{"compound": "monoclinic scandium tantalate", "space_group": "P2_1, monoclinic", "system": "uniaxial [100] strain of +0.5%", "method": "LAK", "theoretical lowest direct bandgap [eV]": 3.797}
{"compound": "Hf2SC MAX phase", "method": "DFT-PBE", "theoretical VBM–CBM gap [eV]": 0.00}
{"compound": "NiCoB2", "space_group": "P21/m", "system": "-1.5% uniaxial strain along [100], other dimensions held", "method": "DFT-PBEsol", "nearest-neighbor distance averaged over all atoms [Å]": 1.923, "shortest bond length from Co to its first coordination sphere [Å]": 2.060, "largest Co–ligand distance in the first coordination shell [Å]": 2.128}
{"compound": "rhombohedral InGa2P3", "space_group": "R3, rhombohedral", "method": "DFT-PBEsol", "mean atomic volume [Å3/atom]": 22.1}
{"compound": "trigonal GaAl2Sb3", "space_group": "P3m1, trigonal", "system": "+1.6% isotropic strain within the (10-10) plane", "method": "HSE03", "theoretical VBM–CBM gap [eV]": 0.93}
{"compound": "hexagonal TiMo3N4", "space_group": "P-6m2, hexagonal", "system": "+2% isotropic strain within the (11-20) plane", "method": "DFT-r2SCAN", "mean atomic volume [Å3/atom]": 10.2}
{"compound": "orthorhombic ZrTaSi4", "space_group": "F222, orthorhombic", "method": "DFT-PBEsol", "mean atomic volume [Å3/atom]": 15.2}
{"compound": "w-boron nitride", "space_group": "P6_3mc, hexagonal", "measured": "formation enthalpy = -263.2 kJ/mol (powder, 298.15 K, fluorine bomb calorimetry)", "method": "vdW-DF-cx", "enthalpy of formation [eV atom⁻¹]": -1.38}
{"compound": "laffittite (AgHgAsS3)", "method": "r2SCAN+D3(BJ)", "conduction-band effective mass [m_e]": 0.63}
{"compound": "cubic Pt7Au", "space_group": "Fm-3m, cubic", "method": "PET-OMAD-S (machine-learned potential)", "enthalpy of formation [eV atom⁻¹]": 0.02}
{"compound": "orthorhombic Pd2Ge", "space_group": "Pnma, orthorhombic", "method": "PW91", "electronic DOS in a window of about ±0.4 eV centered on the Fermi energy [states/eV per atom]": 0.230}
{"compound": "rhombohedral bismuth monotelluride", "space_group": "R-3m, rhombohedral", "system": "+0.5% isotropic strain within the (0001) plane", "measured": "unstrained BiTe (P-3m1): volume = 33.94 Å³/atom (diffraction)", "method": "MACE-MPA-0 (machine-learned potential)", "remark": "doubtful: it relaxed to a cell whose proportions differ from the given one's by over 8%", "mean atomic volume [Å3/atom]": 34.3}